DFT results

LDA predicts that intermetallic TaNbW$_2$Mo$_2$ [No. 39] (SL with (m, n) = (2, 2)) has a cell volume per atom of 16 Å³ per atom.

MEAM (force field) predicts that intermetallic MnFeCo [No. 107] has a cell volume per atom of 12 Å³ per atom.

MACE-MPA-0 (machine-learned potential) predicts that InAlGaN2Sb [Cm] (2 + 2 superlattice) has a cell volume per atom of 18 Å³ per atom.

GFN1-xTB (tight binding) gives WMoSe$_2$S$_2$ [No. 187] (SL with (m, n) = (2, 2)) (remark: doubtful: it relaxed to a cell whose proportions differ from the given one's by over 8%) a cell volume per atom of 18 Å³ per atom.

PET-OMat-S (machine-learned potential) gives HfZrGeSiS2 [Pmm2] (1 + 1 superlattice) a cell volume per atom of 17 Å³ per atom.

MACE-MPA-0 (machine-learned potential) predicts that VNbCN [No. 6] has a cell volume per atom of 10 Å³ per atom.

GGA-PBE predicts that the iron cobalt boride FeCoB$_2$ [No. 31] has a cell volume per atom of 8 Å³ per atom.

PBE+D3(BJ) gives the cesium rubidium tin bromide CsRbSn$_2$Br$_6$ [No. 123] (SL with (m, n) = (1, 1)) a cell volume per atom of 39 Å³ per atom.

In experiments on Pt (Fm-3m), the volume is 15.08 Å³/atom (diffraction). GGA-PBE gives Pt [No. 194] a cell volume per atom of 16 Å³ per atom.

GGA-PBE gives Ga2SbAs [Pmn21] (4 + 4 superlattice) a cell volume per atom of 27 Å³ per atom.

When AgAlSe2 (I-42d) is measured, the volume is 23.83 Å³/atom (diffraction). GGA-PBEsol gives chalcopyrite AgAlSe$_2$ a cell volume per atom of 24 Å³ per atom.

GGA-PBE predicts that the niobium tungsten chromium arsenide NbW$_2$CrAs$_2$ [No. 99] has a cell volume per atom of 16 Å³ per atom.